Calculated properties

tetragonal NbRu4Ti3 in P4/mmm | r²SCAN+SOC | density of states N(E) averaged over approximately EF ± 0.2 eV: 0.431 states/eV per atom
Cs2Na3LiF6 in C2 | HSE (remark: doubtful: it includes the strain energy of another functional's geometry) | excess enthalpy over a mechanical mixture of Immm CsNa2F3 and Immm CsLi2F3: 7.85 meV per atom
orthorhombic AlPt2Sc3 in Immm | GGA-PBEsol | K0: 117 GPa
CoGa2S4 in I-4 | GGA-PBEsol | enthalpy of formation: -0.54 eV per atom
tetragonal InN4ScY2 in P4/mmm, under biaxial strain of +1.5% in the (001) plane | optB86b-vdW | energy relative to the unstrained structure: 6.231 meV per atom | mean in-plane stress σ∥ (positive = tensile): 4.969 GPa
tetragonal AsCaLi in I4/mmm | r²SCAN | enthalpy of formation: -1.06 eV per atom
kesterite-type Cu2Se4SnZn, uniaxial strain ∥ [001]: -2% | r²SCAN+D3(BJ) (remark: doubtful: the gap is so narrow that the bands may be crossed or inverted) | computed smallest valence-to-conduction band gap at the same k-point: 0.093 eV; vs experiment: unstrained Cu2Se4SnZn (I-4): band gap = 1.0 eV (direct)
Zn2SnGeN4 in I-4 | r²SCAN | minimum optical phonon frequency ω_min at the Γ point (imaginary modes negative): 155.3 cm-1
FeO2 in P42nm, +0.8% uniaxial strain along [100] | GGA-PBEsol | magnetic moment: 0.00 Bohr magnetons per atom
SeICl in P1 | HSE06+D3 | computed band gap Eg: 2.05 eV
monoclinic Cd2CsKOSe2 in Cm | GGA-PBEsol | mean atomic volume: 27.0 Å³ per atom
orthorhombic Hf3N4Ta in Pmm2, uniaxial strain ∥ [100]: +0.75% | LDA | density of states N(E) averaged over approximately EF ± 0.2 eV: 0.318 states/eV per atom
HfZrS2Se2 in Cm | HSE06+D3 | computed band gap Eg: 1.33 eV
tetragonal AuCaHg3 in I4mm | r²SCAN | density of states N(E) averaged over approximately EF ± 0.2 eV: 0.427 states/eV per atom
rhombohedral Cl6CsNaSr2 in R3 | GGA-PBEsol | εs: 7.1
tetragonal AgBCo2O4 in I-42m | PET-OMat-S (machine-learned potential) (remark: not the ground state; without LO-TO splitting) | highest-frequency Γ mode without LO–TO splitting: 832 cm-1
trigonal BaSn2 in P-3m1 | HSE12s | computed band gap Eg: 0.00 eV
trigonal Al2Bi5In4P in P3m1, lattice parameters set to In4Al2PSb5 values | GGA-PBEsol (remark: without LO-TO splitting) | highest-frequency Γ mode without LO–TO splitting: 306 cm-1
rhombohedral Al2Ga3P4Sb in R3m | SOGGA | enthalpy of formation: -0.31 eV per atom
PbCdSSe in P3m1 | PET-OMAD-S (machine-learned potential) | mean atomic volume: 27.5 Å³ per atom
triclinic F6K3Zn in P-1, under biaxial strain of +1.5% in the (001) plane | GGA-PBEsol (remark: without LO-TO splitting) | highest-frequency Γ mode without LO–TO splitting: 437 cm-1
diamond cubic Sn, under biaxial strain of +0.5% in the (110) plane | GFN1-xTB (tight binding) | mean atomic volume: 34.6 Å³ per atom; vs experiment: unstrained Sn (Fd-3m): volume = 34.19 Å³/atom (diffraction)
wurtzite CdSe in P63mc | PET-MAD-S 1.6 (machine-learned potential) | mean atomic volume: 28.8 Å³ per atom; vs experiment: volume = 28.05 Å³/atom (diffraction)
rhombohedral Pb2S3Se2Zn3 in R3m | LDA | mean atomic volume: 24.4 Å³ per atom